Calculated properties

We ran PW91 on CaAl2Si2-type BaMg2As2 in P-3m1 and found that its calculated direct gap E$_{g}$,dir is 1.363 eV.

We ran HSE06 hybrid DFT on Al1 In1 Sb2 in P$\bar{4}$m2 (-1.5% (001) biaxial strain) and found that its calculated direct gap E$_{g}$,dir is 1.355 eV.

When Na3As-type Na$_{3}$Sb is calculated with DFT (PBEsol), the calculated direct gap E$_{g}$,dir is 0.437 eV. As measured, Na3Sb (P63/mmc) has a band gap of 1.1 eV (α).

We ran HSE06@PBE on Al1 B1 N2 in Cm (+0.5% (001) biaxial strain) and found that its calculated direct gap E$_{g}$,dir is 4.784 eV.

We ran AM05 on KN3 in R-3m and found that its calculated direct gap E$_{g}$,dir is 4.613 eV.

When 2H-CuScO$_{2}$ is calculated with r2SCAN meta-GGA, the calculated direct gap E$_{g}$,dir is 2.626 eV. Experiment gives CuScO2 (3-layer polytype, R-3m) an optical gap of 3.88 eV (powder, UV-vis absorption spectra).

When beta-cristobalite SiO$_{2}$ in I$\bar{4}$2d is calculated with HSE06@PBE, the calculated direct gap E$_{g}$,dir is 7.628 eV. In experiments on SiO2 (P42/mnm), the optical gap is 8.75 eV (single crystal, 290 K, optical absorption threshold).

When As2 B1 Ga1 in P$\bar{4}$m2 (+2% (001) biaxial strain) is calculated with GW (G0W0@PBE), the calculated direct gap E$_{g}$,dir is 1.171 eV.

We ran HSE06@PBE on wurtzite ZnO in P63mc (at 7.5 GPa) and found that its calculated direct gap E$_{g}$,dir is 2.692 eV. When ZnO (adamantine, P63mc) at ambient pressure is measured, the band gap is 3.3 eV (300 K).

When ZrPtGe in F-43m is calculated with GLLB-SC, the calculated direct gap E$_{g}$,dir is 2.288 eV.

When Zn2STe in P3m1 (-2% biaxial strain in the (0001) plane) is calculated with DFT (PBEsol) (remark: doubtful: the gap is so narrow that the bands may be crossed or inverted), the calculated direct gap E$_{g}$,dir is 0.140 eV.

We ran DFT (PBEsol) on zinc-blende ZnSe in F-43m (at 0.5 GPa) and found that its calculated direct gap E$_{g}$,dir is 1.262 eV. Measurements on ZnSe (F-43m) at ambient pressure find a band gap of 2.71 eV (298 K).

When F6 Na1 Sb1 in Fm$\bar{3}$m (under 2.5 GPa) is calculated with r2SCAN meta-GGA, the calculated direct gap E$_{g}$,dir is 6.243 eV.

We ran DFT (PBEsol) on wurtzite CdSe in P63mc and found that its calculated direct gap E$_{g}$,dir is 0.502 eV. When it is measured, the band gap is 1.75 eV (n-type).

We ran DFT (PBEsol) on C1 Ge1 in R$\bar{3}$m (+1.2% strain applied along the [0001] axis) and found that its calculated direct gap E$_{g}$,dir is 1.773 eV.

When O3-NaCoO$_{2}$ (+1% biaxial (0001) strain at constant perpendicular cell length) is calculated with DFT (PBEsol), the calculated direct gap E$_{g}$,dir is 0.891 eV.